trigonal Au₂ZrCl₆ (P3̄m1, #164) was studied in SCAN, where its effective mass of electrons equals 0.40 m0. chalcopyrite ZnSiP₂ was studied in r2SCAN (remark: without LO-TO splitting), where its highest phonon wavenumber at q = 0 (without LO–TO splitting) equals 487 cm^-1. As measured, it has a highest zone-centre phonon of 494 cm⁻¹ (optical phonon spectroscopy). trigonal ordered In₀.₇₅Al₀.₂₅As (P3m1, #156) ((0001) biaxial strain, ε∥ = +1.5%, ε⊥ = 0) was studied in PBEsol, where its calculated Eg equals 0.00 eV. Within PBEsol, monoclinic Sn₄PbGeSi₂ (Cm, #8) ((001) in-plane biaxial strain of -1.5%) is found to have a cell volume per atom of 29.1 Å³/atom. Li2ThSnSe4 (P2/m) (-3% biaxial strain in the (001) plane) was studied in r2SCAN (remark: without LO-TO splitting), where its highest phonon wavenumber at q = 0 (without LO–TO splitting) equals 252 cm^-1. Within PBEsol, Sn7C (P-43m) (+3% shear strain between [001] and [110]) is found to have a lowest zone-center optical phonon frequency (negative if imaginary) of 34.62 cm^-1. Within r2SCAN, cubic NaYRuH₆ (F4̄3m, #216) ((111) biaxial strain, ε∥ = -2.4%, ε⊥ = 0) is found to have an avg. NN distance rNN of 1.852 Å, a shortest Na nearest-neighbour distance of 2.414 Å and a longest center-to-vertex distance in the Na coordination polyhedron of 2.455 Å. cubic Laves phase TaCr₂ was studied in r2SCAN (remark: without LO-TO splitting), where its highest phonon wavenumber at q = 0 (without LO–TO splitting) equals 416 cm^-1. Within PBEsol, full-Heusler MnCo₂Sn (+3.38% shear deformation between [110] and [001]) is found to have a magnetic moment per atom of 1.25 μB per atom. In experiments on unstrained MnCo2Sn (Fm-3m), the saturation moment per atom is 1.24 μB (low temperature compared to Tc, SQUID magnetometry). tetragonal CaPtGeSi₂ (I4mm, #107) (with the lattice vectors of CaNiGeSi₂) was studied in PET-OMat-S (machine-learned potential), where its lowest zone-center optical phonon frequency (negative if imaginary) equals 101.2 cm^-1. tetragonal YTiMoIr₂ (I4̄m2, #119) was studied in r2SCAN+D3(BJ)-ATM, where its formation enthalpy equals -0.65 eV per atom. Within mBEEF, rhombohedral Bi (R-3m) (+1.6% biaxial strain in the (11-20) plane, other dimensions held) is found to have a calculated Eg of 0.00 eV. In the lab, unstrained Bi (R-3m) shows a smallest direct gap of 0.01 eV (semimetal, gap at L point, approximate). Within MACE-MPA-0 (machine-learned potential), tetragonal Sc₃MnIn₂ (P4/mmm, #123) is found to have a GH of 36.16 GPa, a Hill-averaged Young's modulus of 87.91 GPa, a second-order elastic constant C11 of 79.33 GPa, a second-order elastic constant C12 of 25.86 GPa, a second-order elastic constant C13 of 43.49 GPa and a second-order elastic constant C33 of 84.70 GPa. Within PBEsol+DMFT, Nb2MoZn (P4/mmm) (-2.25% uniaxial strain along [110]) is found to have a calculated Eg of 0.00 eV. monoclinic ordered Sr₂AsCl₀.₅Br₀.₅ (P2/m, #10) was studied in EV93 (remark: doubtful), where its effective mass of electrons equals 0.49 m0. Within r2SCAN+D3(BJ)-ATM+SOC, orthorhombic CaCd₂Zn₂Te₅ (Imm2, #44) (remark: doubtful: it includes the strain energy of another functional's geometry) is found to have a formation enthalpy of -0.71 eV per atom.